Calculated properties

tetragonal Rh2CoSi [I4/mmm] by LDA -> stiffness matrix element C12 221.9 GPa, stiffness matrix element C13 237.9 GPa, stiffness matrix element C33 365.8 GPa, stiffness matrix element C44 143.1 GPa, maximum local spin moment 1.403 μ_B, MAE (positive for easy axis) -0.179 meV/atom
L12 Ni3Fe [Pm-3m] by r2SCAN -> stiffness matrix element C12 166.9 GPa, stiffness matrix element C44 148.3 GPa, maximum local spin moment 3.212 μ_B, Poisson's ratio (Voigt–Reuss–Hill average) 0.282, aggregate compressional wave velocity V_P 6.332 km s⁻¹, polycrystalline shear wave velocity 3.489 km s⁻¹; vs measured: C12 = 148 GPa (298 K), C44 = 124 GPa (298 K), ordered moment = 2.75 μB (for Fe, neutron diffraction)
tetragonal TiFeNi2 [I4/mmm], on the lattice of TiFePt2 by r2SCAN (remark: doubtful) -> stiffness matrix element C12 46.27 GPa, stiffness matrix element C13 38.66 GPa, stiffness matrix element C33 142.2 GPa, stiffness matrix element C44 57.88 GPa, maximum local spin moment 3.016 μ_B, Poisson's ratio (Voigt–Reuss–Hill average) 0.214
Co2Pt [P-3m1] by PBEsol -> stiffness matrix element C12 166.8 GPa, stiffness matrix element C13 141.7 GPa, stiffness matrix element C33 426.6 GPa, stiffness matrix element C44 94.60 GPa, maximum local spin moment 1.764 μ_B, Poisson's ratio (Voigt–Reuss–Hill average) 0.292